Hf3W2N5 (R-3m) by WC => calculated E_gap 0.00 eV
BaHgGeSe4 (Ama2), +3.6% shear strain between [001] and [010] by HSE06@PBE => calculated E_gap 2.21 eV [experiment: unstrained BaHgGeSe4 (orthorhombic, Ama2): band gap = 2.49 eV]
MgCdTe2 (I-42d) by PBEsol => calculated E_gap 1.53 eV
cubic rubidium sulphide, -1% biaxial strain in the (001) plane by HSE06@PBE => calculated E_gap 2.91 eV
Mo2CoS4 (C2/m), +1.5% biaxial strain in the (001) plane by PBEsol => calculated E_gap 0.00 eV
Ga6NP5 (C222), -1.2% biaxial strain in the (001) plane by HSE06@PBE => calculated E_gap 1.53 eV
CdAuP3 (C2/m), -2% biaxial strain in the (010) plane by PBE+D3(BJ) => calculated E_gap 0.00 eV
ScAlN2 (P3m1) by HSE06 => calculated E_gap 4.35 eV
LaAlTa2S8 (Cm), -1% biaxial strain in the (001) plane by HSE06@PBE => calculated E_gap 1.85 eV
Ga3AlN4 (P3m1) by HSE06@PBE => calculated E_gap 3.63 eV [experiment: Ga3AlN4 (alloy, P63mc): band gap = 3.95 eV (film, 106 nm, 300 K, spectroscopic ellipsometry)]
MgZnO2 (P-4m2), -1.5% biaxial strain in the (001) plane by HSE06@PBE => calculated E_gap 3.61 eV [experiment: Mg0.5Zn0.5O (alloy): band gap = 4.5 eV (film)]
aluminium sulfide (R-3c), +3% biaxial strain in the (0001) plane, other dimensions held by HSE06@PBE => calculated E_gap 3.29 eV [experiment: unstrained Al2S3 (wurtzite): band gap = 4.1 eV (298 K)]
YScIn2N4 (I4/mmm), +4.5% shear strain between [001] and [100] by PBE => calculated E_gap 0.00 eV
HfZr3S8 (Amm2) by HSE06@PBE => calculated E_gap 1.93 eV
SrAl2HfO6 (P4/mmm), at 6 GPa by PBE0@PBE => calculated E_gap 4.63 eV
Ta3WO8 (Cmmm) by r2SCAN => calculated E_gap 0.00 eV
tetragonal tungsten(VI) oxide (P4/nmm), -0.8% biaxial strain in the (001) plane by WC => calculated E_gap 0.42 eV [experiment: unstrained WO3 (monoclinic, P21/c): band gap = 2.8 eV]
Pb5SSe2Te2 (R3m), +2.4% biaxial strain in the (0001) plane, other dimensions held by HSE06 => calculated E_gap 0.94 eV
NaCO2 (P21/c), +0.5% uniaxial strain along [010] by PBEsol => calculated E_gap 3.29 eV
In2Ga3As5 (R3m), on the lattice of In2Ga3P5 by r2SCAN => calculated E_gap 0.74 eV [experiment: Ga0.6In0.4As (alloy, F-43m): band gap = 0.9 eV (polycrystal, direct, n-type, extrapolated to 0 K, optical absorption)]
BiSbSeTe2 (C2/m), +1.6% biaxial strain in the (100) plane by GLLB-SC => calculated E_gap 0.21 eV
Rb4WS4 (P-43m) by HSE03 => calculated E_gap 0.00 eV
HfSnTe2Se2 (C2) by HSE06 => calculated E_gap 1.00 eV
CsLaS2 (R-3m), +3% biaxial strain in the (0001) plane by r2SCAN+SOC => calculated E_gap 2.81 eV
BiVC2 (P3m1) by r2SCAN => calculated E_gap 0.00 eV
CdInAlO4 (R3m) by PBE => calculated E_gap 0.93 eV
W2Mo2S5Se3, freestanding sheet, +3.6% uniaxial strain in its plane, at right angles to a shortest lattice vector by GFN1-xTB (tight binding) => calculated E_gap 1.41 eV
KNbWO6 (Imma) by PBE => calculated E_gap 2.88 eV
HfWTi2O8 (Cmmm) by HSEsol => calculated E_gap 0.00 eV
FeCr2Se4 (C2/m), -1.5% biaxial strain in the (010) plane by r2SCAN => calculated E_gap 0.00 eV
silicon dioxide (C2) by PBEsol => calculated E_gap 5.73 eV [experiment: SiO2 (phase not stated): band gap = 9.0 eV (300 K)]
W2SSe3, sheet by HSE06@PBE => calculated E_gap 2.09 eV